{"formula": "NiRu3Mo2", "sg": "P-6m2", "case": "sheared by +6.75% between the [11-20] and [1-100] axes", "xc": "GAM", "theoretical bandgap [eV]": 0.00}
{"formula": "Hf3CaSrO8", "sg": "Cm", "xc": "PBEsol", "V/N [Å3/atom]": 14.4}
{"formula": "CuPd3", "sg": "Pmmm", "xc": "r2SCAN+SOC", "V/N [Å3/atom]": 14.2}
{"formula": "ordered Sr0.25Ca0.75O", "sg": "Pm-3m", "xc": "WC", "theoretical bandgap [eV]": 3.29}
{"formula": "Al2Ag2TeSe3", "sg": "Pm", "xc": "PBEsol", "density of states within about 0.4 eV of the Fermi energy [states/eV per atom]": 0.048, "Voigt–Reuss–Hill shear modulus [GPa]": 15.67, "E_Hill [GPa]": 42.47, "highest phonon frequency at q = 0 for the cell used in the calculation [1/cm]": 410.9, "E_mix (ref. AgAlTe2 and AgAlSe2, both Pmn21) [meV per atom]": 11.42, "Hill-averaged Poisson ratio": 0.355}
{"formula": "Sr2AuBiO6", "sg": "C2/m", "xc": "MACE-MPA-0 (machine-learned potential)", "formation energy [eV atom⁻¹]": -1.72}
{"formula": "Nb8Ni3Ru", "sg": "C2/m", "case": "-3% biaxial strain in the (001) plane", "xc": "PBEsol", "remark": "without LO-TO splitting", "ω_max(Γ) [1/cm]": 278}
{"formula": "CuGaGe2O6", "sg": "R3", "xc": "HSEsol+SOC", "remark": "doubtful", "theoretical E_g (direct) [eV]": 1.433}
{"formula": "2H-MoTe2", "sg": "P63/mmc", "case": "+1.2% shear strain between [11-20] and [0001]", "xc": "rVV10", "theoretical E_g (direct) [eV]": 0.935, "experiment": "MoTe2 (P63/mmc): smallest direct gap 1.06 eV (roughly, as the A exciton's energy, at an unstated temperature, by spectroscopic ellipsometry, on exfoliated multilayer flakes)"}
{"formula": "CuAuTa", "sg": "P-6m2", "xc": "HSE06", "B_0 [GPa]": 193}
{"formula": "InCdCrF6", "sg": "P312", "xc": "PBEsol", "average electron effective mass [m_e]": 1.54}
{"formula": "HgCa2SSe2", "sg": "Cmc2_1", "xc": "LDA", "average electron effective mass [m_e]": 0.32}
{"formula": "rock salt magnesium selenide", "case": "under 1.5 GPa pressure", "xc": "r2SCAN", "remark": "without LO-TO splitting", "ω_max(Γ) [1/cm]": 196}
{"formula": "AgRuSc2C", "sg": "P4/mmm", "xc": "LAK", "density of states within about 0.2 eV of the Fermi energy [states/eV per atom]": 0.578}
{"formula": "ordered Hg0.25Zn0.75S", "sg": "Cm", "case": "under 2 GPa pressure", "xc": "Stillinger-Weber (force field)", "remark": "without LO-TO splitting", "ω_max(Γ) [1/cm]": 473}
{"formula": "ordered Sr0.5Ca0.5O", "sg": "I4_1/amd", "case": "[110] axis strained uniaxially by +1.5%", "xc": "r2SCAN+D3(BJ)-ATM", "remark": "without LO-TO splitting", "ω_max(Γ) [1/cm]": 363}
{"formula": "Rh2IrSi2", "sg": "C2/m", "xc": "PBEsol+DMFT", "largest paramagnetic-state d-shell local moment at long times [μB]": 0.044, "highest instantaneous on-site magnetic moment of the d electrons [μB]": 1.165, "quasiparticle mass enhancement factor m*/m_b": 1.046}
{"formula": "CuAu-type copper indium diselenide", "xc": "r2SCAN", "B_0 [GPa]": 61, "experiment": "CuInSe2 (chalcopyrite, I-42d): bulk modulus 48 GPa"}
{"formula": "K3SbSe3", "sg": "R3m", "case": "keeping the K3SbTe3 lattice", "xc": "r2SCAN", "mean distance to the closest neighbouring atom [Å]": 2.910, "average distance from the Se site to its first coordination shell [Å]": 2.579}
{"formula": "AlGa2N3", "sg": "C222_1", "xc": "r2SCAN+D4+SOC", "remark": "doubtful: it includes the strain energy of another functional's geometry", "formation energy [eV atom⁻¹]": -1.03}
{"formula": "Cd2SrRb2S4", "sg": "C2/m", "case": "under biaxial strain of -1% in the (001) plane", "xc": "PBEsol", "elastic strain energy [meV per atom]": 1.175, "⟨σ_∥⟩ (tension positive) [GPa]": -0.688}
{"formula": "strontium hexafluoroplumbate", "sg": "R-3m", "xc": "HSE06", "formation energy [eV atom⁻¹]": -2.73}
{"formula": "Sc4As3S", "sg": "Cmmm", "case": "-2% biaxial strain in the (001) plane", "xc": "r2SCAN", "remark": "without LO-TO splitting", "ω_max(Γ) [1/cm]": 301}
{"formula": "MgSiO3 post-perovskite", "sg": "Cmcm", "case": "+1.12% shear strain between [010] and [100]", "xc": "PBEsol+D3(BJ)", "elastic strain energy [meV per atom]": 0.337, "shear stress τ [GPa]": 1.195}